We ran PBEsol+SOC on intermetallic Ti2CoAl2 in P-1 and found that its near-Fermi-level density of states (DOS, window half-width ≈ 0.4 eV) is 0.956 states/eV per atom. We ran r²SCAN+D4 on RbClF2 in R-3m and found that its electron band mass is 1.48 m_e. We ran BEEF-vdW on Mg2AgAlSe4 in I-42m and found that its lowest zone-centre optic mode frequency (negative when imaginary) is 43.87 1/cm. When In3Al3P5Bi in Cm is calculated with PBEsol, the B0 is 67 GPa. We ran r2SCAN on the cadmium zinc telluride Cd3ZnTe4 in P-4m2 (remark: without LO-TO splitting) and found that its maximum zone-center phonon frequency (no LO-TO splitting) is 175 1/cm. We ran PBEsol on cubic mercuric telluride in F-43m (-1% strain applied along the [110] axis) and found that its strain energy per atom is 0.368 meV atom⁻¹ and its σ (uniaxial, tension positive) is -0.362 GPa. When intermetallic HfSc3Co2 in Fmm2 is calculated with HSE06, the computed E_gap is 0.00 eV. When the titanium gallium germanide Ti2GaGe3 in Amm2 is calculated with HSE06 (remark: without LO-TO splitting), the maximum zone-center phonon frequency (no LO-TO splitting) is 307 1/cm. We ran PBEsol on the lead cadmium tin selenide PbCdSnSe3 in P3m1 and found that its C44 is 29.67 GPa, its VRH Poisson's ratio is 0.323, its isotropic aggregate VP is 3.548 km/s, its transverse elastic wave velocity in the polycrystal is 1.813 km/s and its elastic-constant Debye temperature TD is 205.1 K. We ran HSE06 on intermetallic MnFe2Ni in R-3m and found that its ΔEf is 0.08 eV/atom. We ran PBEsol on ZrAl2Si in I4/mmm and found that its intrinsic resistivity at 300 K is 26.3 μΩ·cm. When the barium cadmium tin selenide BaCdSn2Se4 in C2/m is calculated with r2SCAN, the orientationally averaged effective hole mass (harmonic average) is 0.439 m_e. We ran PBEsol on HfOsCoGa in F-43m and found that its lowest zone-centre optic mode frequency (negative when imaginary) is 183.0 1/cm. We ran r²SCAN-L on the cobalt tin silicide CoSnSi in P21/m (remark: doubtful: it includes the strain energy of another functional's geometry) and found that its ΔEf is -0.05 eV/atom. When the magnesium zinc telluride MgZn5Te6 in P3m1 is calculated with PBEsol, the electron band mass is 0.09 m_e. When intermetallic Nb8Cu2AlIn in P422 is calculated with PBEsol, the isotropic aggregate VP is 5.780 km/s, the transverse elastic wave velocity in the polycrystal is 3.066 km/s and the elastic-constant Debye temperature TD is 397.7 K. When SnGe3O4 in P1 (biaxially strained by +1.5% in the (001) plane) is calculated with DD-r²SCANH, the computed lowest direct band-gap energy E_dir is 3.022 eV. When intermetallic Au4Cu in I4/mmm is calculated with TM, the ΔEf is -0.02 eV/atom. When intermetallic La2AlPb in Amm2 is calculated with MS0, the volume is 31.3 Å^3/atom. When aluminium diboride in P6/mmm is calculated with HSE06, the near-Fermi-level density of states (DOS, window half-width ≈ 0.4 eV) is 0.109 states/eV per atom. When intermetallic SrAu2Sn in R-3m is calculated with SOGGA11, the near-Fermi-level density of states (DOS, window half-width ≈ 0.2 eV) is 0.371 states/eV per atom and the Fermi velocity averaged over the Fermi surface is 8.853 10⁵ m/s. We ran r2SCAN on HfTiC2 in Pmmn and found that its volume is 11.4 Å^3/atom. We ran r2SCAN on the cadmium mercury selenide Cd3HgSe4 in Cm and found that its density is 6.100 g cm⁻³, its average nearest-neighbor distance ⟨dNN⟩ is 2.658 angstrom, its a-axis lattice constant is 16.07 angstrom, its lattice parameter b is 4.352 angstrom, its unit-cell parameter c is 7.524 angstrom and its conventional unit-cell parameter β is 117.9 degrees. We ran MACE-MPA-0 (machine-learned potential) on the tantalum niobium nitride TaNb2N in C2/m and found that its lowest zone-centre optic mode frequency (negative when imaginary) is 99.85 1/cm. We ran HSE06+D3(BJ) on Pt2Pd2Te6SeS in Cm and found that its computed E_gap is 0.00 eV. When In3P2As in P63mc is calculated with HSE06 (remark: doubtful: it includes the strain energy of another functional's geometry), the ΔEf is -0.33 eV/atom. When indium metal in Cmcm is calculated with SevenNet-0 (machine-learned potential) (remark: doubtful: it relaxed to a cell whose proportions differ from the given one's by over 8%), the volume is 27.7 Å^3/atom. In experiments on In (I4/mmm), the volume is 26.14 Å³/atom (diffraction). When the lead tin selenide Pb3SnSe4 in C2/m is calculated with PBEsol, the lowest zone-centre optic mode frequency (negative when imaginary) is 44.82 1/cm. We ran r²SCAN+SOC on La2Ni3Ge in P-6m2 and found that its near-Fermi-level density of states (DOS, window half-width ≈ 0.2 eV) is 0.650 states/eV per atom. When intermetallic Mg6RuIn2 in P-62m is calculated with HSE06, the near-Fermi-level density of states (DOS, window half-width ≈ 0.2 eV) is 0.361 states/eV per atom. When intermetallic NiRh2 in I4/mmm is calculated with PBEsol+SOC, the near-Fermi-level density of states (DOS, window half-width ≈ 0.2 eV) is 1.740 states/eV per atom. When ZnGa2Se2 in R-3m is calculated with PBEsol, the ΔEf is -0.20 eV/atom.